According to revPBE, the (110) surface of NiH (space group Fm-3m) (21.1 Å film) has a surface energy σ of 1.60 J m⁻².
At the PBEsol level, InGaZnO4 (space group R3m) shows a volume of 11.6 Å3/atom.
Experiment gives ZrSe2 (P-3m1) a band gap of 1.1 eV (film, doped, 1 layer, 300 K, ARPES). At the PBE level, a two-dimensional structure of ZrSe2 (space group P63/mmc) (2-layer stack) shows a calculated energy gap of 0.34 eV.
At the PBE level, WSiC2 (space group P63mc) shows an a of 3.105 Å and a c of 11.28 Å.
According to optB86b-vdW, a neutral O vacancy in HfO2 (space group P42/nmc) (24-atom cell, Hf-rich) (remark: doubtful: it includes the strain energy of another functional's geometry) has an energy of formation of 0.90 eV.
At the PBE+D3(BJ) level, In5P2As2Sb (space group Imm2) shows an E_f of -0.15 eV/atom.
According to revTPSS, carbon incorporated on the nitrogen sublattice (next to 3 Hf) in Hf3Ge3N8 (space group R3) (12.5% C substitution) (remark: doubtful: the moment doesn't fit the electron count, so bands are partly filled on this k-mesh) has a total magnetization of the cell of 0.600 μ_B and a largest atomic spin magnetic moment of 0.134 μ_B.
According to PBE, neutral silver on the arsenic site (next to 6 Ag and 3 Na) in Na3Sc3Ag6As4P2 (space group P321) (36-atom supercell) (remark: doubtful) has a total magnetization of the cell of 0.139 μ_B and a largest atomic spin magnetic moment of 0.014 μ_B.
At the HSE06@PBE level, neutral magnesium on the zinc site in MgCdZnS3 (space group P3m1) (24-atom supercell) (remark: doubtful) shows a calculated widest band gap in the vicinity of the Fermi level of 2.935 eV.
At the PBEsol level, lead incorporated on the platinum sublattice in L12-ordered Fe3Pt (12.5% Pb substitution) shows an a of 3.703 Å, a mean dopant-site bond length (CN = 12) of 2.673 Å and a change in average atomic volume of 1.250 %.
According to PET-MAD-S 1.6+D3(BJ) (machine-learned potential), the (010) surface plane of Cd2HgSTe2 (space group Imm2) (d_slab = 4.5 Å) has a surface energy σ of 0.32 J m⁻².
According to PBEsol, the (110) surface plane of ordered Sc0.5In0.5N (space group P4/mmm) (d_slab = 11.5 Å) has an electron work function of 3.98 eV.